Computed values

| Compound | Space group | System | Theory | Remark | Result | experiment |
|---|---|---|---|---|---|---|
| Hg<sub>2</sub>Zn<sub>4</sub>S<sub>3</sub>Se<sub>3</sub> | P1, triclinic | Cd<sub>Zn</sub> (site 2 of 4), sublattice concentration 1/8 | B1WC | - | calculated largest energy gap near the Fermi level 1.316 eV; calculated highest occupied to lowest unoccupied eigenvalue gap 1.316 eV | - |
| InVO<sub>4</sub>-III | - | Na<sub>In</sub>, sublattice concentration 1/6 | DD-r2SCANH | doubtful | calculated largest energy gap near the Fermi level 3.295 eV | - |
| BSi<sub>2</sub>P | I-42d, tetragonal | Ga<sub>B</sub>, sublattice concentration 1/10 | DFT-PBEsol | - | calculated largest energy gap near the Fermi level 0.210 eV; calculated highest occupied to lowest unoccupied eigenvalue gap 0.210 eV | - |
| Pb<sub>4</sub>S<sub>3</sub>Te | Cmmm, orthorhombic | As<sub>S</sub> (site 2 of 2), sublattice concentration 1/12 | r2SCAN0 | - | calculated largest energy gap near the Fermi level 0.688 eV; calculated highest occupied to lowest unoccupied eigenvalue gap 0.000 eV | - |
| Na<sub>3</sub>NiF<sub>6</sub> | P2<sub>1</sub>/c, monoclinic | - | BEEF-vdW | doubtful | calculated largest energy gap near the Fermi level 0.553 eV | - |
| fluorite NpO<sub>2</sub> | - | Y<sub>Np</sub>, sublattice concentration 1/8 | B3PW91 | doubtful | calculated largest energy gap near the Fermi level 1.594 eV; calculated highest occupied to lowest unoccupied eigenvalue gap 0.000 eV | NpO2 (Fm-3m): band gap = 2.85 eV (film, 295 K, optical absorption) |
| CuInW2O8 | P2 | neutral W interstitial, 24-atom cell | HSE12 | - | calculated largest energy gap near the Fermi level 1.570 eV; calculated highest occupied to lowest unoccupied eigenvalue gap 1.570 eV; M<sub>tot</sub> per cell 2 μ_B; largest local magnetic moment (spin contribution) 1.485 μ_B | - |
| MgCu2SiSe4 | Pmn21 | C substituting for Se (site 3 of 3), 1 in 16 | HSEsol | - | calculated largest energy gap near the Fermi level 1.622 eV; calculated highest occupied to lowest unoccupied eigenvalue gap 0.537 eV | - |
| GaAl<sub>7</sub>N<sub>8</sub> | Fmm2, orthorhombic | V<sub>N</sub><sup>0</sup> (site 2 of 5), 64-atom host supercell | hybrid DFT (HSE06) | - | calculated largest energy gap near the Fermi level 2.250 eV; calculated highest occupied to lowest unoccupied eigenvalue gap 1.429 eV; M<sub>tot</sub> per cell 1 μ_B; largest local magnetic moment (spin contribution) 0.081 μ_B | - |
| CsK2Br3 | P-3m1 | neutral Br vacancy (next to 3 Cs and 3 K), 24-atom cell | MVS | - | calculated largest energy gap near the Fermi level 4.193 eV; calculated highest occupied to lowest unoccupied eigenvalue gap 0.842 eV | - |
| Bi2Sb4Se3Te6 | P1 | S substituting for Se (next to 1 Bi and 5 Sb), 1 in 6 | HSE06+D3(BJ) | - | calculated largest energy gap near the Fermi level 0.480 eV; calculated highest occupied to lowest unoccupied eigenvalue gap 0.480 eV | - |
| Mg<sub>3</sub>BN<sub>3</sub> | P4/mmm, tetragonal | - | DD-RSH-CAM | - | calculated largest energy gap near the Fermi level 1.800 eV; calculated highest occupied to lowest unoccupied eigenvalue gap 1.800 eV | - |
| ilmenite-type MgGeO<sub>3</sub> | - | Co<sub>Mg</sub>, sublattice concentration 1/8 | DFT (r2SCAN) | - | calculated largest energy gap near the Fermi level 1.923 eV; calculated highest occupied to lowest unoccupied eigenvalue gap 1.923 eV | undoped MgGeO3 (Pbca): optical gap = 5.68 eV (polycrystal, 295 K, diffuse reflectance) |
| Sn<sub>2</sub>OF<sub>5</sub> | C2/m, monoclinic | - | DFT (LDA) | - | calculated largest energy gap near the Fermi level 2.099 eV; calculated highest occupied to lowest unoccupied eigenvalue gap 2.099 eV | - |
| ferroelectric LiTaO<sub>3</sub> | R3c, rhombohedral | Pt<sub>Li</sub>, sublattice concentration 1/8 | DFT-PBEsol | - | calculated largest energy gap near the Fermi level 0.571 eV; calculated highest occupied to lowest unoccupied eigenvalue gap 0.571 eV | undoped LiTaO3 (R3c): band gap = 4.8 eV (powder, UV-vis diffuse reflectance) |
| HfS3 | P21/m | Ni substituting for S (site 3 of 3), 8.33% Ni | TASK | - | calculated largest energy gap near the Fermi level 0.965 eV; calculated highest occupied to lowest unoccupied eigenvalue gap 0.965 eV | undoped HfS3 (monoclinic P2_1/m, P21/m): band gap = 2.45 eV (single crystal, UV-VIS absorption) |